r2SCAN predicts that cubic intermetallic Ir7Zn (space group Fm-3m, #225) has an average volume per atom of 14.1 Å^3/atom. rigid-ion Morse (force field) predicts that tetragonal ordered Sn0.75Si0.25O2 (space group I-42m, #121) has an average volume per atom of 10.8 Å^3/atom. LDA predicts that monoclinic CH3F (space group P2_1/c, #14) (at 4 GPa) (remark: doubtful: the cells may differ in a second way, such as a distortion that only some of them made, so their differences needn't come from the stated change) has an average volume per atom of 6.7 Å^3/atom. r2SCAN predicts that trigonal ordered Mg0.5Hg0.5S0.25Se0.75 (space group P3m1, #156) has an average volume per atom of 27.0 Å^3/atom. LDA predicts that hexagonal PbCdSe2 (lead cadmium selenide) (space group P6_3mc, #186) (-3% [11-20] uniaxial strain) has an average volume per atom of 28.6 Å^3/atom. HSE06+D3 predicts that rhombohedral arsenic trichloride (AsCl3) (space group R-3, #148) (at 6 GPa) has an average volume per atom of 22.5 Å^3/atom. HISS gives Ti2Ni4ZnAl (space group P-3m1) (-1.2% uniaxial strain along [1-100]) an average volume per atom of 12.8 Å^3/atom. EAM (force field) predicts that MoNi3 (space group Pmmn) (+0.8% biaxial strain in the (001) plane) has an average volume per atom of 12.0 Å^3/atom. As measured, unstrained MoNi3 (Pmmn) has a volume of 11.90 Å³/atom (diffraction). HSE06 predicts that rutile tin dioxide (space group P4_2/mnm, #136) ((100) in-plane biaxial strain of -2.25%) has an average volume per atom of 11.8 Å^3/atom. In the lab, unstrained SnO2 (P42/mnm) shows a volume of 11.91 Å³/atom (diffraction). PBEsol predicts that MoV3S6Se2 (space group C2/m) has an average volume per atom of 16.8 Å^3/atom. PBEsol gives trigonal KRuAlH6 (potassium ruthenium aluminum hydride) (space group P312, #149) an average volume per atom of 11.2 Å^3/atom. PBEsol gives alpha-NiMoO4 (space group C2/m) (+0.8% biaxial strain in the (001) plane) an average volume per atom of 12.0 Å^3/atom. PBEsol predicts that monoclinic indium tantalate (InTaO4) (space group C2, #5) has an average volume per atom of 12.1 Å^3/atom. As measured, InTaO4 (P2/c) has a volume of 11.98 Å³/atom (diffraction). PET-OMAD-S (machine-learned potential) predicts that tetragonal CSi7 (space group P-4m2, #115) has an average volume per atom of 17.2 Å^3/atom. rVV10 gives TiSTe (space group P2/m) an average volume per atom of 23.8 Å^3/atom. SevenNet-l3i5 (machine-learned potential) gives Na3Sc3Ga2N6 (space group P-6) (+1.6% biaxial strain in the (0001) plane) an average volume per atom of 14.1 Å^3/atom. PET-OMat-S (machine-learned potential) predicts that monoclinic As3Al2N3P2 (space group Cm, #8) has an average volume per atom of 17.4 Å^3/atom. PBEsol gives orthorhombic intermetallic ScZr2In3 (space group Cmmm, #65) ((010) in-plane biaxial strain of -2.4%) an average volume per atom of 20.8 Å^3/atom. SevenNet-l3i5+D3(BJ) (machine-learned potential) gives orthorhombic C3H20N4O10 (space group Fmm2, #42) an average volume per atom of 7.9 Å^3/atom. In the lab, it shows a volume of 8.10 Å³/atom (diffraction). PBEsol gives monoclinic MoWCoNi2Si4 (space group C2, #5) (at 8 GPa) an average volume per atom of 13.3 Å^3/atom. HSE06 gives Y2Ir6B (space group Fm-3m) (-2% biaxial strain in the (001) plane) an average volume per atom of 14.8 Å^3/atom. MACE-MPA-0 (machine-learned potential) predicts that HgIn4Sb4Te (space group R3m) has an average volume per atom of 36.4 Å^3/atom. AM05 predicts that A15 Mo3Pt (at 20 GPa) has an average volume per atom of 14.3 Å^3/atom. Experimentally, Mo3Pt (Pm-3n) at ambient pressure has a volume of 15.50 Å³/atom (diffraction). PET-OMat-S (machine-learned potential) gives PdAuAg2Sn6 (space group P2) (remark: doubtful: it relaxed to a cell whose proportions differ from the given one's by over 8%) an average volume per atom of 24.1 Å^3/atom.